{"compound": "tetragonal Zn₂SrSb₂", "space_group": "P4/nmm, tetragonal", "method": "r2SCAN+rVV10", "volume [Å^3/atom]": 25.1, "expt.": "Zn2SrSb2 (P-3m1): volume = 27.06 Å³/atom (diffraction)"}
{"compound": "O1-NiO2", "space_group": "P-3m1", "method": "DFT (r2SCAN)", "volume [Å^3/atom]": 10.2}
{"compound": "GaCsS₂-mC16", "space_group": "C2/c, monoclinic", "method": "r2SCAN+rVV10", "volume [Å^3/atom]": 30.1, "expt.": "volume = 30.83 Å³/atom (diffraction)"}
{"compound": "monoclinic WSr₃O₆", "space_group": "C2/c, monoclinic", "method": "r2SCAN+U", "volume [Å^3/atom]": 14.3}
{"compound": "YHf2N3", "space_group": "I4/mmm", "method": "DFT (r2SCAN)", "volume [Å^3/atom]": 12.4}
{"compound": "tetragonal Zr₇HfO₁₆", "space_group": "I4̄m2, tetragonal", "method": "DFT (r2SCAN)", "volume [Å^3/atom]": 11.3}
{"compound": "hexagonal Tc₄ZrSc", "space_group": "P6₃mc, hexagonal", "method": "DFT (r2SCAN)", "volume [Å^3/atom]": 16.9}
{"compound": "LiLaGaNbN4", "space_group": "P31", "method": "DFT (r2SCAN)", "volume [Å^3/atom]": 13.8}
{"compound": "tetragonal Ni₄BaF₁₂", "space_group": "I4/mmm, tetragonal", "method": "DFT (r2SCAN)", "volume [Å^3/atom]": 13.8}
{"compound": "triclinic HgTl₂S₂", "space_group": "P1̄, triclinic", "method": "DFT (r2SCAN)", "volume [Å^3/atom]": 29.2}
{"compound": "rhombohedral NdN", "space_group": "R3m, rhombohedral", "method": "optB86b-vdW", "volume [Å^3/atom]": 17.0, "expt.": "NdN (Fm-3m): volume = 16.90 Å³/atom (diffraction)"}
{"compound": "trigonal SnCd₃Na₂O₆", "space_group": "P3₁12, trigonal", "method": "DFT (r2SCAN)", "volume [Å^3/atom]": 12.6}
{"compound": "rhombohedral IrOs₃Si₄", "space_group": "R3, rhombohedral", "method": "DFT (r2SCAN)", "volume [Å^3/atom]": 13.6}
{"compound": "rhombohedral ZnSi₂S", "space_group": "R3m, rhombohedral", "method": "hybrid DFT (HSE06)", "volume [Å^3/atom]": 20.2}
{"compound": "orthorhombic Bi₄NbCs₇", "space_group": "Pmn2₁, orthorhombic", "method": "DFT (r2SCAN)", "volume [Å^3/atom]": 50.5}
{"compound": "orthorhombic Cs₂Se₂S", "space_group": "Pmc2₁, orthorhombic", "method": "DFT (r2SCAN)", "volume [Å^3/atom]": 39.8}
{"compound": "orthorhombic ZrK₂O₃", "space_group": "Cmc2₁, orthorhombic", "method": "DFT (r2SCAN)", "volume [Å^3/atom]": 17.9, "expt.": "ZrK2O3 (Pnma): volume = 18.20 Å³/atom (diffraction)"}
{"compound": "Cu2ScO4", "space_group": "C2/c", "method": "r2SCAN+U", "volume [Å^3/atom]": 9.9}
{"compound": "monoclinic TlSbSe₂", "space_group": "C2/c, monoclinic", "method": "r2SCAN+rVV10", "volume [Å^3/atom]": 29.8, "expt.": "TlSbSe2 (Cmmm): volume = 28.21 Å³/atom (diffraction)"}
{"compound": "rhombohedral Al₃ScO₆", "space_group": "R3, rhombohedral", "method": "DFT (r2SCAN)", "volume [Å^3/atom]": 9.2}
{"compound": "orthorhombic PtHfGe", "space_group": "Pnma, orthorhombic", "method": "DFT (r2SCAN)", "volume [Å^3/atom]": 16.8}
{"compound": "monoclinic Bi₂SnCs₅P", "space_group": "P2₁/c, monoclinic", "method": "r2SCAN+rVV10", "volume [Å^3/atom]": 44.0}
{"compound": "Li3Mn5Ni5Ge5", "space_group": "Pmmn", "method": "DFT (r2SCAN)", "volume [Å^3/atom]": 13.4}
{"compound": "rhombohedral MnMgGe₂O₆", "space_group": "R3, rhombohedral", "method": "r2SCAN+U", "volume [Å^3/atom]": 9.7}